Simulation summary

RPBE predicts that fcc Ti has a K0 of 101 GPa. In the lab, Ti (P63/mmc) shows a bulk modulus of 110 GPa (polycrystal, 99.0% Ti, annealed bar).
MACE-MPA-0 (machine-learned potential) predicts that ScN in P63/mmc (P-3m1 before relaxation) has a K0 of 181 GPa. Experimentally, ScN (Fm-3m) has a bulk modulus of 221 GPa (powder, synchrotron XRD in a diamond anvil cell to 53.9 GPa).